FeIr2O12Sr6 [C2/m, No. 12]; PBE+U; average volume per atom: 14.2 Å3/atom
AlAs4Ga6P3 [R3m, No. 160], (0001) biaxial strain, ε = -1%; GFN1-xTB (tight binding); average volume per atom: 22.7 Å3/atom
Ba3Mn2O8 [R-3m], +0.5% uniaxial strain along [0001]; PBEsol; total magnetic moment per atom: 0.31 μB/atom
HfKLaO6Ti [F-43m, No. 216], at a pressure of 6 GPa; r2SCAN; average volume per atom: 12.4 Å3/atom
CuAu-ordered Ga2PAs [P-4m2]; PBEsol; B_0: 77 GPa
rock-salt SrTe [Fm-3m, No. 225], (001) biaxial strain, ε = -0.8%; r2SCAN; lowest zone-centre optic mode frequency (negative when imaginary): 113.9 cm^-1
CoNiTi2O6 [R3]; PBE; calculated band gap: 0.45 eV
Na6S4Zn [P63mc, No. 186]; PBEsol; average volume per atom: 21.2 Å3/atom
ordered Al0.75Ga1.25O3 [P1, No. 1]; PBE; average volume per atom: 9.3 Å3/atom
O4TiW [I-4m2, No. 119], sheared by +3.6% between the [100] and [001] axes; PBE; ⟨d_NN⟩: 1.967 angstrom; shortest W–neighbor distance in the first coordination shell: 1.967 angstrom; longest W bond length in the first coordination shell: 2.062 angstrom
LuN [Fm-3m, No. 225], (001) biaxial strain, ε = +0.8%; PBEsol (remark: without LO-TO splitting); ω_max(Γ): 245 cm^-1; vs measured: LuN (Fm-3m): highest zone-centre phonon 273 cm⁻¹ (film, far-infrared FTIR)
Zn4TeSe3 [R3m]; optB88-vdW; hole effective mass (harmonic mean over directions): 0.229 m₀; Hill-averaged shear modulus G_H: 21.59 GPa; Young's modulus E in the Hill approximation: 57.89 GPa; elastic tensor component C11: 98.19 GPa; elastic tensor component C12: 46.74 GPa
Ge3Si5 [Amm2]; PBEsol; calculated band gap: 0.27 eV
Ag2AlGaSe4 [I-4, No. 82]; PBE; hole effective mass (harmonic mean over directions): 0.239 m₀; Hill-averaged shear modulus G_H: 17.77 GPa; Young's modulus E in the Hill approximation: 47.83 GPa; elastic tensor component C11: 69.47 GPa; elastic tensor component C12: 43.98 GPa
PdSi4Ti3 [Pm, No. 6], under biaxial strain of +2% in the (001) plane, other dimensions fixed; PBEsol; density of states within about 0.2 eV of the Fermi energy: 0.703 states/eV per atom; energy difference ΔE with respect to the unstrained lattice: 12.05 meV atom⁻¹; average in-plane stress (σ_xx + σ_yy)/2 (tensile > 0): 6.597 GPa
Li2NbO6Ta [Amm2, No. 38]; HSE06@PBE; calculated min. direct gap: 5.500 eV
ordered Sc0.5Al0.5N [R-3m, No. 166]; PBEsol; lowest zone-centre optic mode frequency (negative when imaginary): 167.4 cm^-1
Al2TeSe [R3m]; HSE06@PBE; calculated band gap: 1.44 eV
tetragonal BaTiO3 [P4mm], +2.4% biaxial strain in the (110) plane; PET-OMAD-S (machine-learned potential); energy difference ΔE with respect to the unstrained lattice: 11.24 meV atom⁻¹; average in-plane stress (σ_xx + σ_yy)/2 (tensile > 0): 5.621 GPa
ReS2Se2V, 2D sheet; rSCAN (remark: doubtful); VBM depth below vacuum: 5.97 eV
NbO6Sr2Ti [P4/mmm, No. 123], under biaxial strain of +3% in the (001) plane, other dimensions fixed; MACE-MPA-0 (machine-learned potential); energy difference ΔE with respect to the unstrained lattice: 26.44 meV atom⁻¹; average in-plane stress (σ_xx + σ_yy)/2 (tensile > 0): 10.03 GPa
Cd2PbSe3 [I-4m2]; PBE+D3(BJ); E_f: -0.43 eV/atom
Cr3Pb [Pm-3n]; PBEsol (remark: doubtful; without LO-TO splitting); ω_max(Γ): 266 cm^-1
S10Ta3V [Amm2, No. 38]; HSE06; calculated min. direct gap: 1.091 eV
HgO3Si [C2/m, No. 12], lattice parameters set to HgGeO3 values; PBEsol; ⟨d_NN⟩: 1.864 angstrom; average Si-site bond length (6 nearest neighbors): 1.871 angstrom
InScSn [F-43m, No. 216]; PBE; E_f: 0.03 eV/atom
alpha-AlLiO2; LDA (VWN); m_e*: 0.51 m₀
Cu3Ni3Sn2 [Pm, No. 6], at a pressure of 3 GPa; PET-MAD-S 1.6 (machine-learned potential); average volume per atom: 12.9 Å3/atom
LuInGa2O6 [P-3m1]; rSCAN (remark: doubtful: it includes the strain energy of another functional's geometry); E_f: -2.46 eV/atom
As2Ga2Sr [P21/c, No. 14], (001) biaxial strain, ε = -3%; HSE06@PBE (remark: doubtful: the k-points may have missed a band edge, or a crossing of bands); calculated band gap: 1.53 eV
ordered Mg0.5Zn0.5O [R3m, No. 160]; PBEsol (remark: doubtful); hole effective mass (harmonic mean over directions): 0.703 m₀
HfO3Pb [Pm-3m, No. 221], lattice parameters set to PbTiO3 values; GLLB-SC; hole effective mass (harmonic mean over directions): 0.476 m₀